ZnMgO₂ [P4̄m2, no. 115], under biaxial strain of +1.5% in the (001) plane / HSE06@PBE / calculated Eg (direct) 3.589 eV [measured: ZnMgO2 (alloy, P63mc): band gap 4.5 eV (film)]
Ni₂CoFe₂ [I4mm, no. 107] / AM05 / magnetic moment per atom 1.54 μ_B/atom
Sn₃S₂Se [P3̄m1, no. 164], fixed Pb₃S₂Se cell / LDA / Voigt–Reuss–Hill shear modulus 31.03 GPa / Hill-averaged Young's modulus 76.03 GPa / C11 85.57 GPa / C12 21.75 GPa / C13 31.70 GPa / C33 73.45 GPa
NbTiO₄ [I4̄m2, no. 119] / PBE / unit cell dimension a 3.924 Å / cell parameter along the c axis 9.799 Å / density 4.507 g/cm^3 / average nearest-neighbor distance 2.006 Å / shortest bond length from Nb to its first coordination sphere 2.004 Å / longest Nb–neighbour distance in the first coordination sphere 2.026 Å
α-beryllium chloride [Ibam, no. 72], under biaxial strain of +2% in the (100) plane / LDA / harmonic average of the effective mass of holes over crystal directions 2.440 m_e / energy difference ΔE with respect to the unstrained lattice 1.457 meV per atom / average in-plane stress (tensile positive) 0.948 GPa
VGaY₂O₇ [Cm, no. 8], -0.75% [010] uniaxial strain / PBEsol (remark: doubtful) / effective mass of electrons 3.77 m_e
AgYO₃ [P6₃cm, no. 185] / PBE / E_f -1.80 eV atom⁻¹
yttrium orthoaluminate [R3̄c, no. 167] / PBEsol (remark: without LO-TO splitting) / ω_max(Γ) 763 cm^-1
SnCo₄Mn₂Sb [R3̄m, no. 166], fixed Mn₂Co₄GeSb cell / LDA / magnetic moment per atom 1.31 μ_B/atom [measured: unstrained Co2MnSn0.5Sb0.5 (alloy, Fm-3m): saturation moment per atom 1.315 μB (5 K, SQUID)]
Al₄GaSb₅ [Imm2, no. 44], under biaxial strain of -2.25% in the (010) plane / HSE06@PBE / calculated Eg (direct) 1.435 eV [measured: Al0.8Ga0.2Sb (alloy, F-43m): band gap 1.49 eV (300 K, cast ingot, p-type 8.6e17 to 2.8e18 cm-3, optical)]
Mn₂PBr [Cm, no. 8] / PBE / atomic volume 20.0 Å3/atom
pentlandite nonacobalt octasulfide, ε_biax = +2.25% in the (001) plane, all other strains zero / PBE / DOS within ~0.4 eV of EF 0.518 states/eV per atom / average in-plane stress (tensile positive) 5.894 GPa
SnZn₃Pt₃Sb [Pmm2, no. 25] / PBE / longest Sb–neighbour distance in the first coordination sphere 3.074 Å
cubic perovskite lead titanate / WC / calculated Eg 1.55 eV
Mn2SSe [P-6m2], at 4 GPa / LDA / calculated Eg 0.00 eV
Zr₂InTlO₆ [Amm2, no. 38] / PBE (remark: doubtful: it includes the strain energy of another functional's geometry) / E_f -2.32 eV atom⁻¹
AlCoO₃ [R3̄, no. 148], P = 6 GPa / PBEsol (remark: without LO-TO splitting) / ω_max(Γ) 746 cm^-1
Al₂SbAs [R3m, no. 160], under biaxial strain of -1.6% in the (0001) plane / HSE06@PBE / calculated Eg 1.05 eV
Cd3Be3SSe5 [P3m1] / WC / E_f -0.57 eV atom⁻¹
beryllium [P6₃/mmc, no. 194], under biaxial strain of -0.8% in the (0001) plane / WC / calculated Eg 0.00 eV [measured: unstrained Be (P63/mmc): band gap 0 eV (a metal, no gap)]
VNb2TaO8 [P2/m], +1% uniaxial strain along [100] / PBE / atomic volume 11.6 Å3/atom
Zn₃Mg₂S₄Se [R3m, no. 160] / PBEsol / harmonic average of the effective mass of holes over crystal directions 0.417 m_e / Voigt–Reuss–Hill shear modulus 24.60 GPa / Hill-averaged Young's modulus 65.64 GPa / C11 102.6 GPa / C12 52.20 GPa
Sn₂AgCo [Pmn2₁, no. 31] / PBE / atomic volume 20.1 Å3/atom
HgNi₄Fe₃ [Pmmm, no. 47] / WC / DOS within ~0.2 eV of EF 0.812 states/eV per atom / spin polarization near EF -54.95 % / maximum site-projected spin moment 2.785 μ_B